Computed values

## orthorhombic Ga$_{3}$AsSb$_{2}$ (110) surface (Cmc2$_{1}$), 4.1 Å film
DFT (PBEsol) results
mean NN distance: 2.474 Å
film thickness t from the outermost nuclear positions: 3.083 Å
closest atom–atom distance: 2.407 Å

## CaMnBi2 (P4/nmm), (100) surface, 4.5 Å film
DFT (PBE) results
remark: not the ground state
work function Φ: 3.60 eV

## rhombohedral Bi$_{2}$Te$_{3}$ (R-3m), 2D sheet, 3 layers
r2SCAN+D4 results
valence band maximum below the vacuum level: 5.01 eV
observed: Bi2Te3 (R-3m): ionisation energy 5.3 eV (photoemission threshold)

## monoclinic Ga$_{2}$O$_{3}$, neutral Ga vacancy defect (6-fold site), 30-atom cell
r2SCAN meta-GGA results
net magnetic moment of the simulation cell (spin only): 3 μ_B
maximum site-projected spin moment: 0.685 μ_B

## LiOH (P4/nmm)
DFT-LDA results
formation enthalpy: -1.80 eV atom⁻¹
observed: formation enthalpy -487.23 kJ/mol (298 K)

## orthorhombic CoVZr$_{2}$H$_{6}$ (Amm2)
MACE-MPA-0 (machine-learned potential) results
wavenumber of the lowest-lying optical phonon at the Brillouin zone centre (negative if imaginary): -44.43 cm-1

## trigonal TiTl$_{2}$F$_{6}$ (P-3m1)
AM05 results
calculated band gap E$_{g}$: 3.89 eV

## monoclinic ZrGe$_{2}$ (P2$_{1}$/m)
PW91 results
electronic density of states near the Fermi level (within about 0.4 eV): 0.283 states/eV per atom

## orthorhombic CoB (100) surface (Pnma), 10.2 Å film
DFT (PBE) results
remark: doubtful: it includes the strain energy of another functional's geometry
surface energy: 3.04 J/m²

## NbW3 (Cmmm)
DFT (PBEsol) results
formation enthalpy: -0.05 eV atom⁻¹

## tetragonal NiCoHfSi$_{2}$ (100) surface (I-4m2), 3.7 Å film
DFT (PBE) results
surface energy: 2.08 J/m²

## β-NaFeO2-type MgSiN$_{2}$ (100) surface, 13.2 Å film
DFT (PBEsol) results
calculated minimum direct band gap: 2.371 eV
observed: MgSiN2 (Pna21): smallest direct gap 6.35 eV (film, optical transmittance)

## cristobalite-type BPO$_{4}$, Ge-on-B substitution, 1 in 5
optB88-vdW results
remark: doubtful: it includes the strain energy of another functional's geometry
ΔE$_{sub}$: 5.38 eV

## monoclinic Cr$_{3}$NbC$_{4}$ (100) surface (C2/m), 14.4 Å film
DFT (PBE) results
mean NN distance: 1.972 Å
film thickness t from the outermost nuclear positions: 13.66 Å
closest atom–atom distance: 1.754 Å

## trigonal ordered In$_{0.25}$Ga$_{0.25}$Al$_{0.5}$N (P3m1), Y-on-In substitution, 1 in 4
r2SCAN meta-GGA results
remark: doubtful: it includes the strain energy of another functional's geometry
ΔE$_{sub}$: -2.73 eV

## monoclinic B$_{12}$Ge$_{2}$C (Cm)
DFT (PBEsol) results
formation enthalpy: 0.13 eV atom⁻¹

## GaAs (110) surface, 18.3 Å film
PET-MAD-S 1.6 (machine-learned potential) results
surface energy: 0.67 J/m²
observed: surface energy 0.86 J/m² (zinc-blende, (110) face)

## AlB2-type VB$_{2}$
DFT (PBEsol) results
lattice parameter along the a axis: 2.981 Å
c lattice constant: 2.988 Å
observed: a = 3, c = 3.06 Å (C32)

## orthorhombic SnCuNi$_{2}$ (001) surface (Cmcm), 4.3 Å film
DFT-LDA results
electronic density of states near the Fermi level (within about 0.2 eV): 0.630 states/eV per atom

## monoclinic ordered In$_{0.2}$Ga$_{0.8}$P$_{0.8}$Sb$_{0.2}$ (Cm), neutral In antisite on the P site (site 2 of 4), 30-atom cell, from the pure elements
DFT (PBE) results
remark: doubtful
defect formation energy: 2.43 eV

## HfTiS4 (Pc), P substituting for S (site 4 of 4), 1 in 16
r2SCAN meta-GGA results
ΔE$_{sub}$: 2.06 eV

## Al2PSb (Pm)
r2SCAN meta-GGA results
volume: 24.6 Å3/atom

## Ba2AlNbO6 (P4/mmm)
r2SCAN meta-GGA results
lattice parameter along the a axis: 4.012 Å
c lattice constant: 7.998 Å
mass density: 6.328 g cm⁻³
mean NN distance: 2.134 Å
mean separation ⟨d⟩ between barium and its 12 closest neighbors: 2.839 Å

## orthorhombic ordered Hf$_{0.5}$Zr$_{0.5}$Si$_{2}$ (F222)
DFT (PBE) results
volume: 16.4 Å3/atom

## K2CaC2O6 (R-3m)
DFT-LDA results
calculated largest energy gap near the Fermi level: 4.213 eV
calculated HOMO-LUMO energy gap ΔE$_{HL}$: 4.213 eV

## monoclinic ordered PtSSe$_{0.5}$Te$_{0.5}$ (Pm), Sb-on-Te substitution, 1 in 8
r2SCAN+D3(BJ)-ATM results
remark: doubtful: the average over energy may be far from the value at the Fermi level itself, and can even change the other way
electronic density of states near the Fermi level (within about 0.4 eV): 0.200 states/eV per atom

## monoclinic MnKS$_{2}$ (C2/c)
HSE06 hybrid DFT results
maximum site-projected spin moment: 2.115 μ_B

## monoclinic AlInSe$_{3}$ (Cc)
DFT (PBEsol) results
volume: 26.7 Å3/atom

## In3P2Sb (I-4m2), (100) surface, 4.3 Å film
DFT (PBEsol) results
surface energy: 0.47 J/m²

## tetragonal ordered Cd$_{0.2}$Mg$_{0.8}$O (I-4m2)
r2SCAN meta-GGA results
lattice parameter along the a axis: 3.286 Å
c lattice constant: 23.43 Å

## B1 ZnO
DFT-LDA results
volume: 9.3 Å3/atom
observed: ZnO (P63mc): volume 11.80 Å³/atom (diffraction)

## Ni3Si (Pm-3m), Sn substituting for Si, 1 in 8
DFT-LDA results
remark: doubtful: it includes the strain energy of another functional's geometry
ΔE$_{sub}$: 1.90 eV